(102)-oriented Co2LuP2 surface in No. 139; r²SCAN; work function 4.22 eV
(100)-oriented WSi surface in No. 198; r²SCAN; work function 4.35 eV
(30-1)-oriented Sc6GeS3 surface in No. 11; r2SCAN+rVV10; work function 3.26 eV
(001)-oriented TaZrC2 surface in No. 141; r²SCAN; work function 3.39 eV
(10-1)-oriented TaHf2C3 surface in No. 12; r²SCAN; work function 3.50 eV
(100)-oriented InPt4Ge3 surface in No. 36; r²SCAN; work function 4.73 eV
(112)-oriented Pt12ZrY3 surface in No. 123; r²SCAN; work function 4.27 eV
(116)-oriented AlPd4Ca surface in No. 139; r²SCAN; work function 4.02 eV
Zr6Pd2Zn in I4/mmm, (110) surface; r²SCAN; work function 3.90 eV
(110)-oriented Th2CaGe2 surface in No. 127; r²SCAN; work function 2.95 eV
(11-23)-oriented Zr3O2 surface in No. 167; r²SCAN; work function 3.40 eV
(0001)-oriented 1T-vanadium(IV) selenide surface; r2SCAN+rVV10; work function 5.40 eV [observed: VSe2 (P-3m1): work function = 5 eV (film, 1 layer, 300 K, synchrotron photoemission)]
Ta2C in P63/mmc, (10-11) surface; r²SCAN; work function 4.62 eV
(130)-oriented Sn2InCuCo2Ta2Ti surface in No. 44, no spin; r²SCAN; work function 3.83 eV
Mg2Zr3N5 in Immm, (015) surface; GGA-PBEsol; work function 2.78 eV
(010)-oriented Mn8VSi2B9 surface in No. 63; r²SCAN; work function 4.25 eV
(201)-oriented Pd4Sb surface in No. 2; r²SCAN; work function 4.78 eV
TiGeSi in Fdd2, (010) surface; r²SCAN; work function 3.79 eV
(110)-oriented NiWTi2 surface in No. 225, no spin; GGA-PBEsol; work function 4.51 eV
(101)-oriented Pd3IrNi4 surface in No. 123; r²SCAN; work function 4.67 eV
(10-12)-oriented hexagonal-diamond germanium surface; r²SCAN; work function 4.79 eV [observed: Ge (Fd-3m): work function = 4.8 eV (in vacuum)]
(101)-oriented Cu2Gd4O surface in No. 139; r²SCAN; work function 2.41 eV
ZrNbC2 in P63/mmc, (11-28) surface; r²SCAN; work function 3.45 eV
(112)-oriented ordered Sn0.1Si0.9 surface in No. 13; r²SCAN; work function 4.70 eV
(120)-oriented Nb5Sb4 surface in No. 87; r²SCAN; work function 4.64 eV
Ni9As8 in Fm-3m, (111) surface, no spin; r2SCAN+rVV10; work function 4.48 eV
(0001)-oriented AcC9 surface in No. 164; r2SCAN+D4; work function 3.64 eV
tantalum triselenide (TaSe3) in No. 11, (20-1) surface; r2SCAN+D4; work function 5.40 eV
(100)-oriented Y2CO surface in No. 141; r²SCAN; work function 2.66 eV
(100)-oriented PtTa surface in No. 123; r²SCAN; work function 4.39 eV
(10-10)-oriented Ti2LiSiO2 surface in No. 194; r²SCAN; work function 3.52 eV
(221)-oriented B2 IrHf surface in No. 221; GGA-PBEsol; work function 3.78 eV